When SiO2 (P3121) at ambient pressure is measured, the volume is 12.58 Å³/atom (diffraction). non-SCC DFTB (tight binding) gives beta-cristobalite SiO2 [I-42d] (at 2 GPa) an atomic volume of 13.0 Å^3/atom.